First-principles data

Compound & Space group & System & expt. & Functional & Average volume per atom [Å³/atom] \\
\hline
Al9Si8Te8 & R-3m & - & - & r2SCAN & 27.5 \\
CsBiMoO5 & P2/c & - & - & r2SCAN & 20.7 \\
TiMo2 & P-3m1 & - & - & r2SCAN & 15.7 \\
Mg2WMo5Se8 & P1 & - & - & r2SCAN & 20.9 \\
CeTbSe3 & Fddd & - & - & r2SCAN & 31.9 \\
AcSCl & F-43m & - & - & r2SCAN+rVV10 & 28.9 \\
SrGeO2(OH)2 & Fdd2 & - & - & r2SCAN & 11.6 \\
CsNO2 & P3121 & - & - & r2SCAN & 24.3 \\
KLa3Ga4 & Pmmn & - & - & r2SCAN+rVV10 & 31.2 \\
LuNi & Pm-3m & - & - & r2SCAN & 17.5 \\
MgAl2O4 & Cmm2 & - & MgAl2O4 (Fd-3m): volume 9.45 Å³/atom (diffraction) & HSE06 & 9.4 \\
HgInAlTe4 & I-4 & - & - & HSE06 & 34.3 \\
W2Al & P4/nmm & - & - & r2SCAN & 15.5 \\
Mg4ZnO5 & C2/c & - & - & HSE06 & 9.4 \\
Ir7PtB8Br & Pmmn & - & - & r2SCAN & 14.1 \\
Zn3In2GaAs3Te3 & Pmm2 & - & - & r2SCAN+rVV10 & 27.1 \\
SrV2O6 & Pbcn & - & SrV2O6 (Pnma): volume 12.49 Å³/atom (diffraction) & r2SCAN & 12.3 \\
Ba31O30(OH)Br & I4mm & - & - & PBE0 & 21.4 \\
RbK3Cu12Se8 & R-3m & - & - & r2SCAN & 24.3 \\
Sc3Zr2CN4 & R-3m & - & - & r2SCAN & 11.9 \\
rock salt NdSb & - & - & volume 31.82 Å³/atom (diffraction) & r2SCAN+rVV10 & 32.3 \\
K6NaLiSi8 & P213 & - & - & HSE06 & 30.4 \\
La3O3(OH)Se & R-3m & - & - & optB86b-vdW & 17.4 \\
Ba2PbTiO6 & Pm & - & - & r2SCAN & 14.4 \\
CuCoO2 & P42/mmc & - & CuCoO2 (R-3m): volume 10.05 Å³/atom (diffraction) & r2SCAN+U & 11.3 \\
Na3ScCl6 & C2/m & no spin & - & r2SCAN+rVV10 & 23.9 \\
BeCo23O24 & P1 & - & - & r2SCAN+U & 11.7 \\
Mo4N5 & C2/m & - & - & r2SCAN & 10.2 \\
BaSrMg2Ta2N6 & Pmmn & - & - & r2SCAN & 14.5 \\
SbB3O6 & R3 & - & - & r2SCAN & 12.1 \\
Ba3Sr9Bi4I4Br8 & C2 & - & - & HSE06 & 43.2 \\
CaCu2O2 & I41/amd & - & - & r2SCAN & 13.1 \\